First-principles data

LaAuSn in P-6m2 by DFT-r2SCAN -> volume 27 Å³/atom
MnNiPtCu in Pmmm by DFT-PBE -> volume 13 Å³/atom
Fe2Cs4O3S2 in P-3m1 by r2SCAN+rVV10 -> volume 26 Å³/atom
hexagonal gallium monotelluride by optB86b-vdW -> volume 31 Å³/atom; vs experiment: GaTe (C2/m): volume = 29.94 Å³/atom (diffraction)